According to PET-OMat-S (machine-learned potential), hexagonal Ti2NBr (P-6m2, no. 187) (+2% equibiaxial strain in (0001)) has a lowest zone-center optical phonon frequency (negative if imaginary) of 161.0 cm-1.
According to SevenNet-0 (machine-learned potential), hcp elemental rhodium has a lowest zone-center optical phonon frequency (negative if imaginary) of 87.55 cm-1.
According to HSE06, trigonal lithium gallium disulfide (P-3m1, no. 164) (+3% equibiaxial strain in (0001)) has a calculated band gap E_g of 2.45 eV. In experiments on unstrained LiGaS2 (orthorhombic Pna21), the band gap is 4.15 eV (single crystal, optical absorption).
According to GGA-PBE, tetragonal NiCu4Zn5 (P4/mmm, no. 123) (-1.6% equibiaxial strain in (001)) has a lattice parameter a of 2.680 angstrom, a lattice parameter c of 17.93 angstrom, a calculated density of 8.250 g cm⁻³, an average distance from each atom to its closest neighbor of 2.597 angstrom, a minimum first-shell distance around Zn of 2.532 angstrom and a largest Zn–ligand distance in the first coordination shell of 2.680 angstrom.
According to GGA-PBE, hexagonal ScFeGe (P-62m, no. 189) (uniaxially strained by +0.8% along [0001]) has a mean atomic volume of 16.1 Å³/atom.
At the MACE-MPA-0 (machine-learned potential) level, orthorhombic TiWMoSi6 (Fmm2, no. 42) shows a K_0 of 222 GPa.
According to BLYP, Heusler Ni2MnSn (Fm-3m) (-1.6% biaxial strain in the (111) plane) has an electronic density of states near the Fermi level (within about 0.2 eV) of 0.648 states/eV per atom, a mean magnitude of the group velocity on the Fermi surface of 4.367 10⁵ m/s, a spin polarisation near the Fermi level of -30.08 % and a largest atomic spin magnetic moment of 3.502 μB.
At the GGA-PBE level, Ru3RhAl4 (Im-3m) shows a lattice parameter a of 6.003 angstrom, a calculated density of 7.891 g cm⁻³ and an average distance from each atom to its closest neighbor of 2.599 angstrom.